tetragonal perovskite SrSnO₃ | PBEsol+U | volume per atom: 13.5 Å³ per atom [expt.: SrSnO3 (Pnma): volume = 13.07 Å³/atom (diffraction)]
zinc-blende BAs | DFT-HSE06 | calculated E_gap: 1.87 eV [expt.: band gap = 1.82 eV (zincblende)]